Simulation summary

DFT (PBE) run on LiCuIn₂Se₄ (I4̄) finished: lowest zone-centre optic mode frequency (negative when imaginary) = 58.28 cm⁻¹
DFT (PBEsol) run on PtNiSi (Amm2) finished: ΔH_f = -0.64 eV per atom
PET-OMat-S (machine-learned potential) run on TaNbGe2Si4 (Pmmm), at 2.5 GPa finished: volume per atom = 16.1 Å³/atom
hybrid DFT (HSE06) run on InGaAlAs₃ (P3m1) finished: calculated min. direct gap = 1.039 eV
DFT (LDA) run on Ta₂Br (C2/m) finished: DOS within ~0.2 eV of E_F = 0.778 states/eV per atom, average band velocity magnitude at E_F = 3.700 10⁵ m/s
DFT (r2SCAN) run on cubic SrTiO3 (Pm-3m), -1.5% biaxial strain in the (111) plane finished: volume per atom = 11.7 Å³/atom [measured: unstrained SrTiO3 (Pm-3m): volume = 11.85 Å³/atom (diffraction)]
GW (G0W0@LDA) run on HZO (P4̄m2), biaxial ε_∥ = +0.8%, (001) plane finished: calculated band gap = 5.88 eV
WC run on Sc₂AlGaO₆ (Cm) (remark: doubtful: it includes the strain energy of another functional's geometry) finished: ΔH_f = -3.05 eV per atom